DFT results

According to DFT-HSE06, a neutral missing P atom (VP) (next to 4 La and 2 Y) in LaYP₂ (lanthanum yttrium phosphide) (space group P4/mmm, No. 123) (supercell size: 32 atoms) has an electronic density of states near the Fermi level (within about 0.4 eV) of 0.211 states/eV per atom.

According to DFT-PBEsol, a Ga-on-Zn substitution (GaZn) (next to 4 Hf, 4 Y and 3 Zn) in Y₂Hf₃Zn₂ intermetallic (space group R3m, No. 160) (site fraction 1/8) has an electronic density of states near the Fermi level (within about 0.4 eV) of 0.711 states/eV per atom.

At the DFT-PBEsol level, a neutral Ba vacancy in BaMg2AgGa (space group I4mm) (25-atom cell) shows an electronic density of states near the Fermi level (within about 0.4 eV) of 0.676 states/eV per atom.

According to WC, a Zn-on-Al substitution (ZnAl) (site 1 of 7) in MoAl₄ intermetallic (space group Cm, No. 8) (site fraction 1/24) has an electronic density of states near the Fermi level (within about 0.4 eV) of 0.407 states/eV per atom.

According to vdW-DF2, a Cu-on-Ag substitution (CuAg) in AgMnTiS₄ (silver manganese titanium sulfide) (space group Imma, No. 74) (site fraction 1/4) has an electronic density of states near the Fermi level (within about 0.4 eV) of 0.599 states/eV per atom, a total spin moment m_s of the cell of 0.005 μB and a largest atomic spin magnetic moment of 2.597 μB.

According to DFT-PBEsol, a Si-on-C substitution (SiC) in MgLa₂CoC (magnesium lanthanum cobalt carbide) (space group P4/mmm, No. 123) (site fraction 1/6) has an electronic density of states near the Fermi level (within about 0.4 eV) of 0.719 states/eV per atom.

According to DFT-r2SCAN, a neutral Au-on-Sr antisite defect (AuSr) in Sr₂CoAuN (strontium cobalt gold nitride) (space group P4/mmm, No. 123) (supercell size: 30 atoms) has an electronic density of states near the Fermi level (within about 0.4 eV) of 0.427 states/eV per atom.

At the DFT-r2SCAN level, an O-on-P substitution (OP) (site 2 of 6) in GaB₅P₆ (space group P3m1, No. 156) (with 16.7% oxygen) shows an electronic density of states near the Fermi level (within about 0.4 eV) of 0.122 states/eV per atom.

According to TASK, a Cl-on-Te substitution (ClTe) (site 1 of 2) in La₄AsTe₃ (space group I4/mmm, No. 139) (with 8.33% chlorine) has an electronic density of states near the Fermi level (within about 0.4 eV) of 0.509 states/eV per atom.

According to r2SCAN+SOC, an In-on-Ge substitution (InGe) in GeSi₁₂C (space group R3m, No. 160) (site fraction 1/4) has an electronic density of states near the Fermi level (within about 0.4 eV) of 0.073 states/eV per atom.

According to LAK, InTe (space group Fm-3m) (remark: doubtful: the k-mesh, or the interpolation on it, may be too coarse) has an electronic density of states near the Fermi level (within about 0.4 eV) of 0.475 states/eV per atom.

According to r2SCAN+D3(BJ), a neutral missing Sn atom (VSn) (site 2 of 2) in TaSn₃Se₈ (tantalum tin selenide) (space group P-3m1, No. 164) (supercell size: 36 atoms) has an electronic density of states near the Fermi level (within about 0.4 eV) of 0.498 states/eV per atom.

At the r2SCAN+D3(BJ)-ATM level, Ti5Si3 (space group P63/mcm) shows an electronic density of states near the Fermi level (within about 0.4 eV) of 0.626 states/eV per atom.

At the DFT-r2SCAN level, a neutral Ir-on-Ga antisite defect (IrGa) in IrCoGa₂ intermetallic (space group Fm-3m, No. 225) (supercell size: 32 atoms) shows an electronic density of states near the Fermi level (within about 0.4 eV) of 0.424 states/eV per atom, a spin polarisation near the Fermi level of 2.08 % and a largest atomic spin magnetic moment of 1.456 μB.

According to SOGGA11, Ti₂In₂N (titanium indium nitride) (space group C2/m, No. 12) has an electronic density of states near the Fermi level (within about 0.4 eV) of 0.549 states/eV per atom.

According to DFT-HSE06, a neutral S-on-Cu antisite in BaCu3S3 (space group R-3) (28-atom cell) has an electronic density of states near the Fermi level (within about 0.4 eV) of 0.426 states/eV per atom.

At the DFT-HSE06 level, PuH2 (space group Fm-3m) (remark: not the ground state) shows an electronic density of states near the Fermi level (within about 0.4 eV) of 0.617 states/eV per atom, a spin polarisation near the Fermi level of 85.68 % and a largest atomic spin magnetic moment of 4.541 μB.

At the HSEsol level, FeB (iron monoboride) (space group Cmcm, No. 63) shows an electronic density of states near the Fermi level (within about 0.4 eV) of 0.295 states/eV per atom, a spin polarisation near the Fermi level of -22.88 % and a largest atomic spin magnetic moment of 2.594 μB. In the lab, FeB (Pnma) shows an ordered moment of 1.1 μB (for Fe, 4 K, magnetisation).

According to DFT-r2SCAN, BaMg₆Al₂ intermetallic (space group P4/mmm, No. 123) has an electronic density of states near the Fermi level (within about 0.4 eV) of 0.389 states/eV per atom.

According to DFT-HSE06, Zr2CoNiBi2 (space group P-4m2) has an electronic density of states near the Fermi level (within about 0.4 eV) of 0.332 states/eV per atom.

At the PBEsol+SOC level, RbDyO₂ (rubidium dysprosium oxide) (space group R-3m, No. 166) shows an electronic density of states near the Fermi level (within about 0.4 eV) of 1.144 states/eV per atom, a largest atomic spin magnetic moment of 4.732 μB and a largest orbital moment magnitude on any atom of 2.805 μB.

At the r2SCAN+D3(BJ) level, a neutral vanadium-on-Pt antisite defect (site 5 of 5) in TaVPt₁₄ intermetallic (space group P4/mmm, No. 123) (supercell size: 32 atoms) shows an electronic density of states near the Fermi level (within about 0.4 eV) of 0.824 states/eV per atom, a spin polarisation near the Fermi level of 18.17 % and a largest atomic spin magnetic moment of 1.508 μB.

At the DFT-PBEsol level, hexagonal yttrium disilicide shows an electronic density of states near the Fermi level (within about 0.4 eV) of 0.520 states/eV per atom.

According to DFT-r2SCAN, a neutral native Se interstitial (Seᵢ) in V₄AlSe₈ (vanadium aluminum selenide) (space group F-43m, No. 216) (supercell size: 26 atoms) has an electronic density of states near the Fermi level (within about 0.4 eV) of 0.261 states/eV per atom, a spin polarisation near the Fermi level of 49.57 %, a total spin moment m_s of the cell of 12 μB and a largest atomic spin magnetic moment of 1.869 μB.

According to DFT-HSE06, a Mg-on-Zr substitution (MgZr) (next to 12 Zn and 4 Zr) in ScZr₃Zn₈ intermetallic (space group P3m1, No. 156) (site fraction 1/9) has an electronic density of states near the Fermi level (within about 0.4 eV) of 0.643 states/eV per atom.

At the DFT-PBEsol level, a Fe-on-Ir substitution (FeIr) in LaIr₂CoAl₄ intermetallic (space group R-3m, No. 166) (site fraction 1/8) shows an electronic density of states near the Fermi level (within about 0.4 eV) of 0.507 states/eV per atom.

According to optB88-vdW, RhZnBi₄ intermetallic (space group P4/mmm, No. 123) (remark: doubtful) has an electronic density of states near the Fermi level (within about 0.4 eV) of 0.432 states/eV per atom.

According to DFT-HSE06, a Ge-on-Al substitution (GeAl) (site 2 of 3) in In₃Al₃P₅Sb (space group P3m1, No. 156) (site fraction 1/12) has an electronic density of states near the Fermi level (within about 0.4 eV) of 0.067 states/eV per atom.

According to DFT-HSE06, Ba₂Au₅Ge₃ (barium gold germanide) (space group P-4m2, No. 115) has an electronic density of states near the Fermi level (within about 0.4 eV) of 0.285 states/eV per atom.

According to r2SCAN+D3(BJ), Zr3VS8 (space group R-3m) has an electronic density of states near the Fermi level (within about 0.4 eV) of 0.276 states/eV per atom, a spin polarisation near the Fermi level of 81.70 % and a largest atomic spin magnetic moment of 1.147 μB.

At the DFT (LDA) level, TiNiAl₅ intermetallic (space group P4/mmm, No. 123) shows an electronic density of states near the Fermi level (within about 0.4 eV) of 0.491 states/eV per atom.

At the DFT-r2SCAN level, Cd substituting for Mg (site 2 of 3) in Mg7Sb (space group P-6m2) (1 in 42) shows an electronic density of states near the Fermi level (within about 0.4 eV) of 0.348 states/eV per atom.